First-principles data

Formula  Space group  System  measured  Method  Computed band gap E_g [eV]
MgAu₆In intermetallic  P6̄m2, #187  -  -  GGA-PBEsol  0.00
rhodium aluminide  P4/mmm, #123  -  -  HSE03  0.00
TaMoAuPt  Pmmm  on the lattice of TaMoRhPt  -  HSE  0.00
ordered MnS₀.₈Se₀.₂  Cm, #8  lattice fixed to that of Cd₅S₄Se  -  HSE  1.81
copper indium gallium sulfide CuInGa₄S₈  P4̄2m, #111  -  -  GGA-PBEsol  0.82
ZrRu2Si  Fm-3m  at 3 GPa  -  PBEsol+DMFT  0.27
Cd2SeTe  R3m  -  -  r²SCAN  0.64
digallium pentatelluride  I4/m, #87  -  Ga2Te5 (I4/m): smallest direct gap 1.36 eV (film, optical absorption corrected for scattering)  PBE0-1/3  2.70
Mn2Rh2BiSb  P-4m2  -  -  HSE  0.00
sodium actinium lanthanum selenide Na₂AcLaSe₄  P2/m, #10  -  -  HSE  2.98
CdZn2S2Se  C222  +1.5% biaxial strain in the (001) plane, other dimensions held  -  HSE  1.68
ScIn2AlN4  R-3m  -  -  DD-PBE0  2.70
Ag2ZnPbSe4  I-42m  at 3 GPa  -  GGA-PBEsol  0.00
Pb₂Zn₃STe₄  R3m, #160  -  -  optB88-vdW  0.20
Al₄InNPAs₃  Cm, #8  -  -  TASK  1.69
PtS2  P63mc  +1.6% biaxial strain in the (0001) plane, other dimensions held  unstrained PtS2 (P-3m1): band gap 0.7 eV (powder, quoted from Hulliger)  LDA  0.55
Co₃Ni intermetallic  P6̄m2, #187  -  -  r²SCAN+rVV10  0.00
hexagonal Pd₂Ge  -  +1% (0001) biaxial strain  -  HISS  0.00
Zr₇TiC₂N₂  Imm2, #44  -  -  LAK  0.00
TaNiGa intermetallic  P6̄m2, #187  -  -  HSE  0.00
SnGe3O8  C2/m  -  -  LMBJ  3.49
ordered Ta₀.₇₅Nb₀.₂₅W  Pmm2, #25  -  -  r²SCAN+rVV10  0.00
Fr2Li3I2Br3  C2/m  -  -  DD-PBE0  6.29
antimony telluride  C2/m, #12  -  Sb2Te3 (R-3m): band gap 0.28 eV  HSE06+D3(BJ)  0.57
Pb₃Sn₃S₄Se₂  P3m1, #156  +2% axial strain in the [0001] direction  -  B3PW91  1.00
1T-HfS2  P-3m1  +0.75% biaxial strain in the (0001) plane  unstrained HfS2 (1T octahedral layered, P-3m1): band gap 1.96 eV  HSE06+D3(BJ)  1.88
Fe₂Co intermetallic  I4/mmm, #139  at p = 16 GPa  -  PBEsol+SOC  0.00
strontium tantalum nitride SrTaN₂  R3̄m, #166  -  -  HSEsol+SOC  0.00
palladium telluride Pd₂Te  P6₃/mmc, #194  -  -  HSE  0.00
TiW₂ intermetallic  Fd3̄m, #227  -  -  HSE  0.00
YScPdAg intermetallic  Amm2, #38  -  -  r²SCAN  0.00
TeO3  R-3c  +3% uniaxial strain along [0001], other dimensions held  unstrained TeO3 (VF3-type rhombohedral (phase I, beta-TeO3), R-3c): band gap 3.25 eV (powder)  HSE  2.53